When the (010) surface of MoRuNi [P21/m] (4.2 Å film) is calculated with DFT-HSE06, the near-Fermi-level density of states (DOS, window half-width ≈ 0.2 eV) is 0.727 states/eV per atom.

When Al substituting for Si (site 2 of 3) in SiO2 [C2/m] (1 in 12) is calculated with DSH, the computed max. energy gap near EF is 6.372 eV, the computed E_LUMO − E_HOMO is 4.200 eV, the M_tot per cell is 1 μB and the highest spin moment of any atom is 0.699 μB. In the lab, undoped SiO2 (phase not stated) shows a band gap of 9.0 eV (indirect).

We ran MACE-MPA-0 (machine-learned potential) on Ru4SeCl9Br2 [Pmm2] (far configuration) (remark: doubtful: it includes the strain energy of another functional's geometry) and found that its E(pair) − E(isolated defects) is -0.073 eV.

When the (100) facet of IrCu [C2/m] (17.1-Å-thick slab) is calculated with MS-B86bl, the near-Fermi-level density of states (DOS, window half-width ≈ 0.2 eV) is 1.200 states/eV per atom.

When Co3GaAlIn2 [C2/m] is calculated with DFT-PBEsol, the volume is 14.7 Å^3/atom.

We ran vdW-DF on the (110) surface of SnSiGe2 [Imm2] (11.8 Å film, hydrogen-capped) and found that its E_vac − E_VBM is 4.65 eV.

We ran DFT-PBEsol on L21 ThAu2In and found that its volume is 22.1 Å^3/atom. In experiments on it, the volume is 22.09 Å³/atom (diffraction).

We ran DFT-r2SCAN on a neutral interstitial boron atom in Hf2Nb2CN3 [P2/m] (supercell of 32 atoms) and found that its near-Fermi-level density of states (DOS, window half-width ≈ 0.4 eV) is 0.302 states/eV per atom.

We ran DFT-PBEsol on the (010) surface of PtNi3 [C2/m] (5.2 Å film) and found that its computed band gap is 0.00 eV.

When a zinc dopant on a silicon site (next to 3 Co, 5 Sc and 1 Si) in Sc3Co2Si3 [Cmcm] (sublattice concentration 1/18) is calculated with DFT-r2SCAN, the energy of substitution is 1.50 eV.

We ran DFT-PBEsol on the (010) facet of V3W3Cr2 [Immm] (4.3-Å-thick slab) and found that its γ_surf is 3.28 J/m².

When a neutral rubidium vacancy in RbO8 [C2/m] (supercell of 36 atoms) is calculated with DFT-HSE06, the near-Fermi-level density of states (DOS, window half-width ≈ 0.4 eV) is 0.196 states/eV per atom.

When a bismuth dopant on a tellurium site (site 2 of 3) in Cd3SeTe2 [P-4m2] (sublattice concentration 1/8) is calculated with DFT-HSE06 (remark: doubtful: the cell isn't fully relaxed), the computed max. energy gap near EF is 0.555 eV and the computed E_LUMO − E_HOMO is 0.000 eV.

When the (001) facet of Ni3Si4 [C2/m] (17.9-Å-thick slab) is calculated with DFT-HSE06, the computed band gap is 0.00 eV.

When a chlorine dopant on a sulfur site (site 2 of 3) in InGaS3 [P6_1] (sublattice concentration 1/18) is calculated with DFT-HSE06, the computed max. energy gap near EF is 1.764 eV, the computed E_LUMO − E_HOMO is 0.533 eV, the M_tot per cell is 1 μB and the highest spin moment of any atom is 0.295 μB. When undoped InGaS3 (P61) is measured, the band gap is 2.73 eV (imaging spectroscopic ellipsometry).

We ran DFT-PBEsol on Rb2OsO2F4 [C2/m] (remark: doubtful) and found that its computed max. energy gap near EF is 2.172 eV.

When neutral zirconium on the hafnium site in Al4Hf2ZrC6 [R-3m] (52-atom supercell, elemental reference states) is calculated with DFT-r2SCAN, the formation energy is 0.12 eV.

We ran rVV10 on a sheet of Te2As2S [R-3m] (layer count 3) and found that its CBM effective mass is 0.08 mₑ.

We ran MS2 on CaLa3InSnGe4 [Pm] (remark: doubtful: it includes the strain energy of another functional's geometry) and found that its energy relative to the composition-weighted average of La4InSnGe4 and Ca4InSnGe4 in their P4/m forms is -5.114 meV/atom.

When the (11-20) facet of K2Na2HgAs2 [R-3m] (13.3-Å-thick slab) is calculated with DFT-HSE06, the computed band gap is 1.02 eV.

We ran HISS on the (10-11) facet of CoAs2O6 [P-31m] (9.1-Å-thick slab) (remark: not the ground state) and found that its E_vac − E_VBM is 9.31 eV.

When the (10-10) facet of TiPd7Cu4 [P-3m1] (3.7-Å-thick slab) is calculated with DFT-r2SCAN, the near-Fermi-level density of states (DOS, window half-width ≈ 0.2 eV) is 0.749 states/eV per atom.

When post-perovskite magnesium metagermanate [Cmcm] is calculated with DD-r2SCANH, the computed max. energy gap near EF is 6.288 eV and the computed E_LUMO − E_HOMO is 6.288 eV. Measurements on MgGeO3 (Pbca) find an optical gap of 5.68 eV (polycrystal, 295 K, diffuse reflectance).

We ran DFT-r2SCAN on the (100) facet of orthorhombic iron(II) disulfide (8.8-Å-thick slab) and found that its mean nearest-neighbour (NN) spacing is 2.142 Å, its slab thickness between the outermost nuclei is 8.343 Å and its minimum distance between any two atoms is 2.100 Å.